Computed values

DFT-r2SCAN predicts that the molybdenum gallium oxide MoGaO4 (Cmmm, orthorhombic) has a volume per atom of 10.5 Å3/atom. DFT-r2SCAN gives Y2TiMoCSi2 (P1, triclinic) a volume per atom of 17.9 Å3/atom. DFT-r2SCAN gives the barium tin telluride Ba2SnTe5 (Cm, monoclinic) a volume per atom of 39.5 Å3/atom. As measured, Ba2SnTe5 (P21/c) has a volume of 36.63 Å³/atom (293 K, diffraction). DFT-PBEsol predicts that the Li-Zr-Pt-In compound LiZrPtIn (P4/nmm, tetragonal) has a volume per atom of 18.0 Å3/atom. SevenNet-0 (machine-learned potential) predicts that the Ti-Mo-Co-Ag compound TiMoCo4Ag2 (P-4m2, tetragonal) has a volume per atom of 13.7 Å3/atom. DFT-r2SCAN gives the Y-Au-Pd compound Y2AuPd3 (P4mm, tetragonal) (+0.5% uniaxial deformation along [100]) a volume per atom of 19.6 Å3/atom. r²SCAN+D3(BJ) predicts that PtZr2S3Se3 (R3) has a volume per atom of 23.0 Å3/atom. SevenNet-l3i5 (machine-learned potential) gives the Ir-Pb compound IrPb (Cmcm, orthorhombic) a volume per atom of 21.7 Å3/atom. Experimentally, IrPb (P63/mmc) has a volume of 19.21 Å³/atom (diffraction). SevenNet-0 (machine-learned potential) gives Ti3Ni4Ge2Si2 (Immm, orthorhombic) (ε_biax = -1% in the (001) plane) a volume per atom of 13.1 Å3/atom. DFT-HSE06 gives V2WSiGe5 (P1, triclinic) (-3.6% uniaxial deformation along [010]) a volume per atom of 13.9 Å3/atom. PET-OMAD-S (machine-learned potential) predicts that Pb7SnS6Se2 (C2/m) (-1.5% biaxial strain in the (100) plane) has a volume per atom of 25.8 Å3/atom. DFT-r2SCAN gives the Pt-Cu compound Pt3Cu5 (Cmmm, orthorhombic) a volume per atom of 13.0 Å3/atom.